Simulation summary

Q: What does DSH give for La1 O6 Sc3 (space group R3)?
A: The computed lowest direct band-gap energy E_dir is 7.346 eV.

Task: estimate the HSE result for Ag3 Te2 (space group P4mm) (remark: without LO-TO splitting).
Answer: top zone-centre optical mode 150 cm⁻¹

Task: estimate the B1WC result for Pb5 S3 Se2 (space group Immm).
Answer: computed bandgap energy 0.75 eV

Task: estimate the r²SCAN result for TiGaB (space group P-6m2) (+1% biaxial strain in the (0001) plane, other dimensions held).
Answer: minimum optical phonon frequency ω_min at the Γ point (imaginary modes negative) 95.72 cm⁻¹

Task: estimate the r²SCAN result for I6 Rb3 Y1 (space group R-3).
Answer: formation energy -1.85 eV per atom

Task: estimate the GGA-PBEsol result for Co2 Cu1 Nb3 (space group P-3m1).
Answer: atomic volume 14.0 Å³/atom

Task: estimate the GGA-PBEsol result for Cs2 H4 Pd1 (space group P4_2/mnm) (+3.6% uniaxial deformation along [001]) (remark: without LO-TO splitting).
Answer: top zone-centre optical mode 1865 cm⁻¹

Q: What does TPSS give for Al3 N1 P2 (space group P3m1) (biaxially strained by -1% in the (0001) plane)?
A: The computed lowest direct band-gap energy E_dir is 0.254 eV.

Task: estimate the r²SCAN result for Cs3 Mo1 Na1 O8 W1 (space group P3m1) (biaxially strained by +0.5% in the (0001) plane).
Answer: out-of-plane strain ε⊥ for the (0001) orientation -0.114 %

Q: What does PET-OMat-S (machine-learned potential) give for MgSnO3 (space group P21/m) (-1.6% uniaxial strain along [010]) (remark: without LO-TO splitting)?
A: The top zone-centre optical mode is 682 cm⁻¹.

Task: estimate the DFT-LDA result for cubic NO2 (space group Im-3) (remark: without LO-TO splitting).
Answer: top zone-centre optical mode 1877 cm⁻¹
Experimentally, NO2 (Im-3) has a highest zone-centre phonon of 1724 cm⁻¹ (Raman).

Q: What does r²SCAN give for B2 Cu2 S3 Se1 (space group C2) (biaxially strained by +2% in the (001) plane)?
A: The minimum optical phonon frequency ω_min at the Γ point (imaginary modes negative) is 93.30 cm⁻¹, the ε∞ (isotropic average) is 8.049 and the zero-frequency electronic refractive index (directional average) is 2.837.

Q: What does r2SCAN50 give for post-perovskite MgGeO3 (space group Cmcm) (+2.25% uniaxial strain along [010], other dimensions held)?
A: The computed lowest direct band-gap energy E_dir is 8.146 eV.
In the lab, unstrained MgGeO3 (Pbca) shows an optical gap of 5.68 eV (polycrystal, 295 K, diffuse reflectance).

Q: What does PET-OMat-S (machine-learned potential) give for Pd5 V1 Zn1 (space group P4/mmm)?
A: The B0 is 135 GPa.

Q: What does vdW-DF2 give for As4 Ge2 Hg1 Mg1 (space group I-4) (+2.4% uniaxial deformation along [001])?
A: The strain energy Es is 0.590 meV/atom and the uniaxial tensile stress (negative in compression) is 0.795 GPa.

Task: estimate the PET-OMat-S (machine-learned potential) result for Hf1 Mg1 Se3 (space group R-3).
Answer: atomic volume 24.3 Å³/atom

Q: What does HSE give for N2 Sr1 Ti1 (space group P4/nmm)?
A: The computed bandgap energy is 1.92 eV.
In experiments on it, the band gap is 1.63 eV (polycrystal, optical absorption edge).

Task: estimate the HSE result for Ti2CuAl3 (space group Cmmm).
Answer: near-Fermi-level density of states (DOS, window half-width ≈ 0.2 eV) 0.293 states/eV per atom, shear modulus (VRH average) 83.29 GPa, Hill-averaged Young's modulus 203.1 GPa, Voigt-Reuss-Hill Poisson ratio ν_VRH 0.219, polycrystalline longitudinal sound velocity 7.253 km/s and speed of sound (shear waves, polycrystal) 4.351 km/s

Task: estimate the r2SCAN+SOC result for GaZn2Ge (space group R3m).
Answer: atomic volume 17.9 Å³/atom

Q: What does GGA-PBEsol give for Al1 In2 N3 (space group Fmm2)?
A: The formation energy is -0.17 eV per atom.

Task: estimate the r²SCAN result for Cd3 Mg5 S6 Se2 (space group P3m1).
Answer: average electron effective mass 0.27 m_0

Q: What does r²SCAN give for S1 Se2 Te1 Zn4 (space group I-42m) (-3% axial strain along [001] at fixed cross-section) (remark: without LO-TO splitting)?
A: The top zone-centre optical mode is 309 cm⁻¹.

Q: What does r2SCAN+D3(BJ)-ATM give for O6 Sc1 Sr2 Ta1 (space group P4/mmm) (remark: doubtful)?
A: The mh* (harmonic average over directions) is 0.791 m_0.

Q: What does r2SCAN+rVV10 give for Pt1 S3 Se3 Sn2 (space group Cm) (+2% biaxial (001) strain at constant perpendicular cell length)?
A: The minimum optical phonon frequency ω_min at the Γ point (imaginary modes negative) is 54.94 cm⁻¹.

Q: What does DFT-LDA give for Cd4 Se1 Te3 (space group P-43m)?
A: The computed bandgap energy is 0.48 eV.

Q: What does optB88-vdW give for SiTeH2 (space group Cm)?
A: The computed bandgap energy is 1.64 eV.

Q: What does SevenNet-0 (machine-learned potential) give for InAl3AsSb3 (space group Cm) (+3% biaxial strain in the (001) plane)?
A: The strain energy Es is 10.69 meV/atom and the avg. in-plane stress (+ = tension) is 1.888 GPa.

Task: estimate the HSE result for As2 Bi1 H3 Sr3 Zn3 (space group R3).
Answer: cell parameter a 7.492 Å, c lattice constant 14.87 Å, density 5.657 g/cc, ⟨dNN⟩ 2.133 Å, min. Sr–1NN distance 2.504 Å and longest center-to-vertex distance in the Sr coordination polyhedron 2.583 Å

Q: What does AM05 give for B2 Ir1 Ni1 Sr1 (space group I-4m2)?
A: The computed bandgap energy is 0.00 eV.

Task: estimate the rVV10 result for Mo4 Nb2 Ta1 Ti1 (space group R-3m).
Answer: near-Fermi-level density of states (DOS, window half-width ≈ 0.2 eV) 0.957 states/eV per atom

Task: estimate the r²SCAN result for Ag1 O3 V1 (space group R-3).
Answer: atomic volume 11.9 Å³/atom
Experimentally, Ag1 O3 V1 (C2/c) has a volume of 14.08 Å³/atom (diffraction).

Q: What does EAM (force field) give for Mo1 Ni1 Ta2 (space group P4/mmm)?
A: The shear modulus (VRH average) is 66.78 GPa, the Hill-averaged Young's modulus is 177.9 GPa, the C11 is 229.4 GPa, the C12 is 150.9 GPa, the C13 is 145.0 GPa and the C33 is 245.7 GPa.